First-principles data

Calculations on FeVTa6 in Fmmm with PET-OMat-S (machine-learned potential) yield a volume of 16.7 Å3/atom.
With r2SCAN meta-GGA, we obtain for Sr2Ti2As2OF2 in I4/mmm a volume of 17.7 Å3/atom.
With HSE06+D3, we obtain for C11H24Cl6Ga2Te2 in P-1 a volume of 13.4 Å3/atom.
With DFT-LDA, we obtain for ZnCaPH in P63mc a volume of 15.6 Å3/atom.
Calculations on Sc5Sb4Se in I4/m (ε_[100] = +1.5%, uniaxial) with DFT (PBEsol) yield a volume of 23.7 Å3/atom.
With HSE06 hybrid DFT, we obtain for ordered AlP0.8Sb0.2 in R3m a volume of 22.1 Å3/atom.
As measured, C10F8 (P21/c) at ambient pressure has a volume of 11.76 Å³/atom (100 K, diffraction). Calculations on C10F8 in P21/c (at 0.5 GPa) with PET-OMat-S+D3(BJ) (machine-learned potential) yield a volume of 12.4 Å3/atom.
Calculations on LaMg2As2 in P-3m1 (under biaxial strain of +3% in the (0001) plane) with DFT (PBEsol) yield a volume of 24.4 Å3/atom.
Calculations on Sc2Y3SiTe5 in C2/m (under biaxial strain of +1.6% in the (010) plane) with r2SCAN+D3(BJ) yield a volume of 29.9 Å3/atom.
With DFT (PBEsol), we obtain for Mg2Hg3ZnS6 in P3m1 a volume of 23.4 Å3/atom.
With HSE12s, we obtain for V5MgO12 in C2 a volume of 13.5 Å3/atom.
Calculations on Ge4SSe2Te in P2/m with vdW-DF3-opt1 yield a volume of 22.4 Å3/atom.
With r2SCAN meta-GGA, we obtain for HfLa2CaO6 in R-3 a volume of 14.7 Å3/atom.
With rSCAN, we obtain for L12 Pd3Fe (non-spin-polarized) a volume of 13.9 Å3/atom.
With r2SCAN meta-GGA, we obtain for PdBaBN in P4/nmm a volume of 16.5 Å3/atom.
With DFT (PBEsol), we obtain for HgCu2SiSeTe3 in Cm (under biaxial strain of +3% in the (100) plane) a volume of 27.0 Å3/atom.